Simulation summary

| crystal | space group | system | experiment | theory | volume [Å³/atom] |
|---|---|---|---|---|---|
| TiSiC2 | P3m1 | - | - | PBE | 11.8 |
| SnO2 | Fd-3m | at 1.5 GPa | SnO2 (P42/mnm) at ambient pressure: volume 11.92 Å³/atom (diffraction) | MACE-MPA-0 (machine-learned potential) | 29.4 |
| rock-salt AlP | - | - | - | PBEsol | 15.9 |
| ordered SnS0.5Se0.5 | P4/mmm | - | - | PET-OMat-S (machine-learned potential) | 26.4 |